| compound | symmetry | system | theory | remark | theoretical band-gap energy [eV] | measured |
|---|---|---|---|---|---|---|
| ordered Cs0.5K0.5HS | Pm | - | HISS | - | 4.60 | - |
| MgCd2Zn3S6 | P3m1 | - | r2SCAN+D3(BJ)-ATM | - | 1.98 | - |
| CsRb2BiF6 | R3 | +0.5% (0001) biaxial strain | HSEsol | - | 6.18 | - |
| Rb2ZnBr4 | I4/mmm | - | AM05 | - | 2.38 | - |
| LiScAuIn | F-43m | - | MGGAC | - | 0.15 | - |
| Cu2IrMg | P4/mmm | - | HSE06 | - | 0.00 | - |
| NbCuZn2 | Cmmm | - | HSE06 | - | 0.00 | - |
| I2BrF | C2/m | - | BEEF-vdW | - | 0.99 | - |
| ordered Hf0.75Zr0.25C | Pm-3m | - | LAK | - | 0.00 | - |
| ScAl2N3 | I-4m2 | uniaxially strained by +1% along [001] | DD-RSH-CAM | - | 4.28 | - |
| KScO2 | R3m | - | mBJ | - | 5.32 | - |
| MnV2 | I41/amd | - | AM05 | - | 0.00 | - |
| ordered CaPd2Si0.5Ge0.5Sb | Amm2 | - | HSE06 | - | 0.00 | - |
| Mo4AlGeC2 | P-6m2 | - | optPBE-vdW | - | 0.00 | - |
| Pb5S4Se | R3m | - | HSE06 | - | 1.97 | - |
| ordered Hf0.25Zr0.25Ti0.5Si | Pm | - | r2SCAN+SOC | - | 0.00 | - |
| ordered TiPtSn0.75Si0.25 | Pmm2 | - | LC-ωPBE | - | 5.49 | - |
| Ga3B2As5 | R3m | - | M06-SX | - | 0.96 | - |
| ordered CuGa0.5Al0.5O2 | P-6m2 | - | HSE06 | - | 2.79 | CuGa0.5Al0.5O2 (alloy, R-3m): band gap 2.84 eV (optical absorption) |
| NaTlS2 | P-6m2 | - | r2SCAN | doubtful | 0.45 | - |
| Cd3Zn3SeTe5 | P3m1 | under 1.5 GPa pressure | LDA | - | 0.20 | - |
| CoSnCl5F | P1 | at 0.5 GPa | HISS | - | 4.33 | - |
| ordered HgS0.5Se0.25Te0.25 | Cm | - | HISS | - | 0.26 | - |
| Ca3HfZr2Bi6 | C2/m | - | r2SCAN+SOC | - | 0.00 | - |
| Li2ThSnSe4 | P2/m | - | HSE06 | - | 1.32 | - |
| RbSr2O6At | R-3 | - | HSE06 | - | 3.14 | - |
| MgLaAuGa | F-43m | - | r2SCAN | - | 0.00 | - |
| Co2GeS4 | I-42m | - | PBEsol+DMFT | - | 1.90 | - |
| AgPb2Br5 | C2/c | - | PBEsol0+SOC | - | 3.04 | - |
| Y3Sc2GaN6 | P4/mmm | on the lattice of Y3Sc2InN6 | HSE06 | - | 1.24 | - |
| ZrPtZnIn | Imm2 | - | HSE06 | - | 0.00 | - |
| AlB3NAs3 | Pm | - | SCAN | - | 0.00 | - |